Computed values

1. Cu5Al3 (P-6m2): SevenNet-l3i5 (machine-learned potential) C44 11.44 GPa, Hill-averaged Poisson ratio 0.402, longitudinal wave velocity of the polycrystalline aggregate 5.032 km/s, polycrystalline shear wave velocity 2.037 km/s, Debye temperature (elastic) 287.2 K
2. WAl2 (P6_222), with the lattice vectors of WSi2: SevenNet-0 (machine-learned potential) C44 15.12 GPa, Hill-averaged Poisson ratio 0.434, longitudinal wave velocity of the polycrystalline aggregate 5.223 km/s, polycrystalline shear wave velocity 1.780 km/s, Debye temperature (elastic) 252.1 K
3. Al6P5As (P3m1): MACE-MPA-0 (machine-learned potential) C44 37.48 GPa
4. LiPdCd2 (Fm-3m), P = 5 GPa: r²SCAN C44 62.02 GPa, Hill-averaged Poisson ratio 0.377
5. platinum (Fm-3m): GGA-PBEsol C44 78.12 GPa, m.p. 1868 K, Hill-averaged Poisson ratio 0.394, longitudinal wave velocity of the polycrystalline aggregate 4.186 km/s, polycrystalline shear wave velocity 1.750 km/s, Debye temperature (elastic) 238.8 K; vs measured: C44 76.5 GPa (single crystal, 300 K), melting point 1755 °C, or 2028 K (hard platinum), Poisson's ratio 0.38 (fcc), longitudinal speed of sound 4.15 km/s, transverse speed of sound 1700 m/s, or 1.7 km/s (298 K, approximate typical value), Debye temperature 240 K (fcc)
6. diphosphorus triselenide (R-3m): PBE+D3 C44 13.76 GPa, Hill-averaged Poisson ratio 0.233, longitudinal wave velocity of the polycrystalline aggregate 3.909 km/s, polycrystalline shear wave velocity 2.305 km/s, Debye temperature (elastic) 275.0 K
7. SnGe (P3m1): r²SCAN C44 27.65 GPa, Hill-averaged Poisson ratio 0.254, empirically predicted hardness HV 4.678 GPa, longitudinal wave velocity of the polycrystalline aggregate 4.136 km/s, polycrystalline shear wave velocity 2.375 km/s, Debye temperature (elastic) 255.8 K
8. WZ indium arsenide: WC C44 21.07 GPa
9. In2GaAl3N6 (P31m): MACE-MPA-0+D3(BJ) (machine-learned potential) C44 72.44 GPa
10. Pt6GeSb (I4mm): PET-OMAD-S (machine-learned potential) C44 41.35 GPa, Hill-averaged Poisson ratio 0.415
11. CoAl (Pm-3m), on the lattice of RhAl: GGA-PBE C44 83.66 GPa, highest spin moment of any atom 0.084 μ_B, Hill-averaged Poisson ratio 0.210, longitudinal wave velocity of the polycrystalline aggregate 5.569 km/s, polycrystalline shear wave velocity 3.373 km/s, Debye temperature (elastic) 466.0 K; vs measured: unstrained CoAl (Pm-3m): Debye temperature 630 K (calorimetric, adiabatic low-temperature calorimetry)
12. NaTaSO2 (P4/mmm): MACE-MPA-0+D3(BJ) (machine-learned potential) C44 46.71 GPa, Hill-averaged Poisson ratio 0.264, longitudinal wave velocity of the polycrystalline aggregate 6.576 km/s, polycrystalline shear wave velocity 3.726 km/s, Debye temperature (elastic) 495.1 K
13. HgZnSTe (R3m): Stillinger-Weber (force field) C44 20.50 GPa
14. ScV2N2I (P-6m2): PET-MAD-S 1.6 (machine-learned potential) C44 48.28 GPa, Hill-averaged Poisson ratio 0.284, longitudinal wave velocity of the polycrystalline aggregate 6.266 km/s, polycrystalline shear wave velocity 3.441 km/s, Debye temperature (elastic) 473.1 K
15. Bi2S3 (R-3m): PET-OMat-S+D3(BJ) (machine-learned potential) C44 17.04 GPa, Hill-averaged Poisson ratio 0.276
16. Mg3Bi (Pm-3m): GGA-PBEsol C44 20.44 GPa, Hill-averaged Poisson ratio 0.345, longitudinal wave velocity of the polycrystalline aggregate 3.586 km/s, polycrystalline shear wave velocity 1.746 km/s, Debye temperature (elastic) 203.2 K
17. TaWCN (R3m): PET-MAD-S 1.6 (machine-learned potential) C44 87.93 GPa
18. NiO8ICl (R3): rVV10 C44 17.58 GPa, highest spin moment of any atom 1.524 μ_B, Hill-averaged Poisson ratio 0.215
19. barium indium tantalate (P4/mmm): PET-OMAD-S (machine-learned potential) C44 71.43 GPa
20. aluminum (Fm-3m): LAK C44 51.32 GPa; vs measured: C44 28.4 GPa (fcc, single crystal, 298 K)
21. Pb2SbCl (P3m1): GGA-PBEsol C44 -3.49 GPa
22. Zr2CO (R-3m): SevenNet-l3i5 (machine-learned potential) C44 73.45 GPa, Hill-averaged Poisson ratio 0.326, longitudinal wave velocity of the polycrystalline aggregate 6.705 km/s, polycrystalline shear wave velocity 3.408 km/s, Debye temperature (elastic) 484.8 K
23. MgNiO2 (P3m1): SevenNet-0 (machine-learned potential) C44 69.05 GPa, Hill-averaged Poisson ratio 0.298, longitudinal wave velocity of the polycrystalline aggregate 7.073 km/s, polycrystalline shear wave velocity 3.795 km/s, Debye temperature (elastic) 595.7 K
24. V2CP (P4/mmm): PET-MAD-S 1.6 (machine-learned potential) C44 69.47 GPa, Hill-averaged Poisson ratio 0.299, longitudinal wave velocity of the polycrystalline aggregate 8.265 km/s, polycrystalline shear wave velocity 4.422 km/s, Debye temperature (elastic) 651.0 K
25. V2Al (P4_2/mnm): PET-OMat-S (machine-learned potential) C44 58.55 GPa
26. CuAu-ordered Ga2PAs (P-4m2): GFN1-xTB (tight binding) C44 41.59 GPa, Hill-averaged Poisson ratio 0.273, empirically predicted hardness HV 5.067 GPa, longitudinal wave velocity of the polycrystalline aggregate 4.947 km/s, polycrystalline shear wave velocity 2.763 km/s, Debye temperature (elastic) 321.2 K
27. AlTaCo6 (P4/mmm): SevenNet-l3i5 (machine-learned potential) C44 112.2 GPa, Hill-averaged Poisson ratio 0.345, longitudinal wave velocity of the polycrystalline aggregate 5.472 km/s, polycrystalline shear wave velocity 2.660 km/s, Debye temperature (elastic) 391.2 K
28. Ba3ZnP2S (P4/mmm): PBE+D3(BJ) C44 -11.86 GPa
29. alpha-cristobalite SiO2 (P41212): GGA-PBEsol C44 63.45 GPa; vs measured: C44 67.2 GPa (single crystal, Brillouin scattering)
30. InGaAlSb3 (P6_3mc): PET-OMat-S (machine-learned potential) C44 19.71 GPa, Hill-averaged Poisson ratio 0.270, empirically predicted hardness HV 3.492 GPa, longitudinal wave velocity of the polycrystalline aggregate 3.849 km/s, polycrystalline shear wave velocity 2.161 km/s, Debye temperature (elastic) 225.0 K
31. Ge3SSeTe (P3m1): PET-OMat-S (machine-learned potential) C44 25.17 GPa, Hill-averaged Poisson ratio 0.266, longitudinal wave velocity of the polycrystalline aggregate 3.389 km/s, polycrystalline shear wave velocity 1.915 km/s, Debye temperature (elastic) 218.5 K
32. Ba2SbTaO6 (P4/mmm): PET-OMat-S (machine-learned potential) C44 47.73 GPa, Hill-averaged Poisson ratio 0.281, longitudinal wave velocity of the polycrystalline aggregate 5.280 km/s, polycrystalline shear wave velocity 2.916 km/s, Debye temperature (elastic) 387.5 K